Formula & Symmetry & Case & Functional & Result & measured \\
\hline
monoclinic SrN$_{3}$Cl & P2$_{1}$/m & - & vdW-DF-cx & calculated minimum direct energy gap 4.291 eV & - \\
trigonal CaSnWO$_{6}$ & P312 & - & r2SCAN+D3(BJ)-ATM & calculated minimum direct energy gap 3.280 eV & - \\
monoclinic SrCa$_{4}$CdS$_{6}$ & C2/m & - & HISS+SOC & calculated minimum direct energy gap 4.283 eV; m$_{h}$* (harmonic average over directions) 0.637 m0 & - \\
pyrite-type RuS$_{2}$ & Pa$\bar{3}$ & 9 GPa & PBE0 & calculated minimum direct energy gap 2.933 eV & RuS2 (Pa-3) at ambient pressure: smallest direct gap = 1.85 eV \\
orthorhombic MgSnPbTe$_{3}$ & Imm2 & - & DFT-HSE06 & calculated minimum direct energy gap 1.225 eV & - \\
tetragonal Rb$_{2}$ZnGeSe$_{4}$ & I$\bar{4}$2m & (100) biaxial strain, ε = -2% & DFT (LDA) & calculated minimum direct energy gap 1.864 eV & - \\
orthorhombic MgZn$_{2}$O$_{3}$ & Pmm2 & - & DFT-HSE06 & calculated minimum direct energy gap 3.079 eV & MgZn2O3 (alloy, P63mc): band gap = 3.99 eV (film, optical transmission) \\
trigonal CsYCdCl$_{6}$ & P312 & - & PBE0-1/3 & calculated minimum direct energy gap 7.081 eV; Voigt–Reuss–Hill shear modulus 5.48 GPa; polycrystalline Young's modulus (Hill) 14.53 GPa; elastic stiffness constant C$_{11}$ 28.50 GPa; elastic stiffness constant C$_{12}$ 14.64 GPa; elastic stiffness constant C$_{13}$ 9.26 GPa & - \\